DFT results

ZnCN2 in R-3m was studied in r2SCAN+D3(BJ), where its mean electron effective mass equals 0.68 electron masses. Ni2IrCoV2Si6 in Pm (superlattice with 1/1 periodicity) was studied in HSE06, where its density equals 6.539 g/cm³, its mean distance to the nearest neighbour equals 2.327 Å, its lattice constant a equals 6.647 Å, its lattice constant b equals 3.826 Å, its lattice constant c equals 6.764 Å and its β of the conventional cell equals 109.4 °. β-HgS was studied in r2SCAN, where its bulk modulus equals 58 GPa. Experiment gives HgS (cinnabar, P3121) a bulk modulus of 19.4 GPa (powder, compressibility data). GaTiSc in P4/nmm was studied in optPBE-vdW, where its calculated band gap equals 0.00 eV. Ni3Cu3Rh2 in Pmmm (superlattice with 1/1 periodicity) was studied in PBEsol, where its spin polarisation near the Fermi level equals -2.42 % and its largest spin moment on one atom equals 0.072 μB. ordered InSe0.5S0.5 in P2/m (superlattice with 1/1 periodicity) was studied in r2SCAN, where its mean distance from S to its 3 nearest neighbours equals 2.562 Å and its mean distance from Se to its 3 nearest neighbours equals 2.662 Å. MgAsP in I212121 (superlattice with 1/1 periodicity) was studied in r2SCAN, where its mean electron effective mass equals 0.20 electron masses. KAgBr2 in P4/mmm (1 + 1 superlattice) was studied in PBEsol, where its calculated band gap equals 0.92 eV. HgZnAg2Pd4 in P4/mmm (superlattice with 1/1 periodicity) was studied in HSE06 (remark: doubtful: it relaxed to a cell whose proportions differ from the given one's by over 8%), where its calculated band gap equals 0.00 eV. Within r2SCAN, Al2Pd2Ca2SiGe in Pm (superlattice with 1/1 periodicity) is found to have a density of 4.488 g/cm³, a mean distance to the nearest neighbour of 2.633 Å, a lattice constant a of 5.819 Å, a lattice constant b of 4.259 Å, a lattice constant c of 7.214 Å and a β of the conventional cell of 112.1 °. Within TASK, Pb2H2O2ClBr in P3m1 is found to have a calculated band gap of 4.71 eV. CuNiLaNaAs2 in P-6m2 (superlattice with 2/2 periodicity) was studied in HSE06, where its formation energy equals -0.75 eV per atom. MnCrO4 in Cmcm was studied in mTASK (remark: not the ground state), where its net magnetic moment equals 0.83 μB per atom. Experimentally, Mn0.5Cr0.5O2 (alloy, orthorhombically distorted rutile, CaCl2 type, Pnnm) has a saturation moment per atom of 0.107 μB. GaHf2C in R-3m was studied in r2SCAN+SOC (remark: doubtful: it includes the strain energy of another functional's geometry), where its formation energy equals -0.85 eV per atom. Within LDA, Mg4CaBaSb4 in Cmme (superlattice with 2/2 periodicity) is found to have a mean electron effective mass of 0.30 electron masses. CoMn5 in Cmmm was studied in PBEsol (remark: doubtful), where its formation energy equals -0.04 eV per atom. NbHfMgC in P2/c (superlattice with 2/2 periodicity) was studied in PET-MAD-S 1.6 (machine-learned potential), where its bulk modulus equals 96 GPa. Within PBEsol, PdNiSc2 in P4/mmm (superlattice with 3/3 periodicity) is found to have a formation energy of -0.69 eV per atom. A sheet of CdBr2 (two layers, parallel, Br over a deeper Br) was studied in LDA, where its ionization potential equals 7.24 eV. Ag2YbLiP2 in P-3m1 was studied in r2SCAN (remark: doubtful), where its formation energy equals -0.65 eV per atom. Within PBEsol, HfZrN2 in P63/mmc is found to have a volume of 11.6 Å³ per atom. Within PET-OMat-S (machine-learned potential), ordered InBr0.5Cl0.5 in P4/mmm (superlattice with 1/1 periodicity) is found to have a shear modulus (Hill average) of 4.97 GPa, a Young's modulus (Hill average) of 13.55 GPa and a Poisson's ratio (Hill average) of 0.362. Within r2SCAN, ZnGePSb in Cc is found to have a volume of 23.8 Å³ per atom. Within MS-B86bl, Ru2Hf2SiGe in P-6m2 (superlattice with 2/2 periodicity) is found to have a volume of 16.1 Å³ per atom.